Simulation summary

* SbGaN2 (space group P-4m2): WC atomic volume 14.6 Å3/atom
* In<sub>4</sub>SSe<sub>2</sub>Te (space group Cm, No. 8): PET-OMat-S (machine-learned potential) atomic volume 29.9 Å3/atom
* Ni<sub>3</sub>Pt (space group P-6m2, No. 187): MACE-MPA-0 (machine-learned potential) atomic volume 12.5 Å3/atom
* RuAl2B6 (space group R-3m): r2SCAN meta-GGA atomic volume 8.5 Å3/atom
* IrNaSi<sub>3</sub> (space group I4mm, No. 107): DFT (PBE) atomic volume 17.1 Å3/atom
* Ge<sub>3</sub>Sn<sub>4</sub> (space group C2/m, No. 12): optB88-vdW atomic volume 27.6 Å3/atom
* Cs<sub>2</sub>AgBiBr<sub>6</sub> (caesium silver bismuth bromide) (space group P4/mmm, No. 123), 33% unlike-species pairs, P4/mmm ordering: DFT (PBE) atomic volume 39.1 Å3/atom
* Br<sub>3</sub>Cl<sub>3</sub>Cs<sub>2</sub>Ti (space group R3m, No. 160), at a pressure of 3 GPa: r2SCAN meta-GGA atomic volume 28.5 Å3/atom
* ZB indium monophosphide, (001) in-plane biaxial strain of -1%: PET-OMat-S (machine-learned potential) atomic volume 26.2 Å3/atom; vs observed: unstrained InP (F-43m): volume = 25.03 Å³/atom (diffraction)
* S<sub>4</sub>SnTi (space group C2/m, No. 12): DFT-LDA atomic volume 19.5 Å3/atom
* TiWVC2 (space group R3m), +2.4% biaxial strain in the (0001) plane: PET-MAD-S 1.6 (machine-learned potential) atomic volume 11.5 Å3/atom
* GePd<sub>2</sub>Sn (space group Pmn2<sub>1</sub>, No. 31), [100] axis strained uniaxially by -1%: PET-OMat-S (machine-learned potential) atomic volume 18.2 Å3/atom